Simulation summary

YTaO4(100) surface (Pmn21), thickness t = 8.9 Å / hybrid DFT (HSE06) / VBM depth below vacuum: 6.07 eV
W2SeTe3, molybdenum replacing tungsten (next to 2 Se and 4 Te) in a sheet, 1 of 12 replaced / TM (remark: doubtful) / VBM depth below vacuum: 4.99 eV
GeSe (R-3m), 2D sheet, 4-layer-thick film / TPSS / VBM depth below vacuum: 4.43 eV; vs measured: GeSe (orthorhombic (GeS-type, Pnma)): ionisation energy = 5.47 eV (photoemission)
KAuC2(110) surface (P4/mmm), thickness t = 14.9 Å / TPSS / VBM depth below vacuum: 4.85 eV
Rb2AgRhCl6, (10-10) film, about 12 Å thick (on the ordered crystal's own axes) / hybrid DFT (HSE06) / VBM depth below vacuum: 5.91 eV
Mg2ZnN2 (I4/mmm), (110) surface, 6.6 Å film / HSE03 / VBM depth below vacuum: 4.81 eV
TeAsCl (P63mc), 2D sheet, 1L / mBEEF (remark: doubtful) / VBM depth below vacuum: 7.50 eV
BaB6 (Pm-3m), (311) surface, 5.1 Å film / HSE12s / VBM depth below vacuum: 3.14 eV